DFT results

PtSn4 in Ccce, #68 by r²SCAN+rVV10 → density of states within about 0.2 eV of the Fermi level 0.282 states/eV per atom
cubic BaNbO3 by DFT-r2SCAN → volume 13.8 Å³ per atom; vs experimental value: volume 13.18 Å³/atom (diffraction)